Computed values

Formula; Space group; Case; Method; Computed bandgap energy [eV]; lab value
tetragonal scheelite bismuth vanadate; -; +2% biaxial strain in the (001) plane; SG4; 2.07; -
Ba2SnI6; C2/m, no. 12; on the lattice of Sr2SnI6; DD-r2SCANH; 3.55; -
lithium platinate; C2/m, no. 12; -; rVV10; 2.01; band gap = 2.3 eV (UV-visible reflectance)
FeCo2NiB2; Fmm2; -; HISS; 0.00; -
Ag2CdSnS4; Pm; +4.5% uniaxial strain along [100], other dimensions held; AM05; 0.00; -
lithium niobite (LiNbO2); -; -2% uniaxial strain along [11-20]; MS0; 1.75; -
ZnCdAt4; P2221; -; HSE06 hybrid DFT; 2.58; -
TaPt2SSe5; P3m1; +0.8% biaxial strain in the (0001) plane; HSE06+D3(BJ); 0.00; -
CdHg5S2Se4; P1; +1% biaxial strain in the (001) plane, other dimensions held; HSE06 hybrid DFT; 0.21; -
zircon scandium vanadate; -; at 2 GPa; HSE06 hybrid DFT; 4.27; ScVO4 (I41/amd) at ambient pressure: optical gap = 3.49 eV (77 K, lowest band of the luminescence excitation spectrum)
CuPt-ordered GaAlAs2; R3m, no. 160; at 1 GPa; DD-RSH-CAM; 1.86; -
Mn3FeB4; Pm, no. 6; -; AM05; 0.00; -
Ca4P2IBr; P2/m; -; HSE06 hybrid DFT; 2.41; -
Ta2Nb2Pt; Cm, no. 8; -; HSE12s; 0.00; -
NiAs-type IrSb; -; +3.6% uniaxial strain along [1-100]; GGA-PBEsol; 0.00; -
Zn2GeSiN4; I-42m, no. 121; -3% uniaxial strain along [001]; AM05; 1.93; -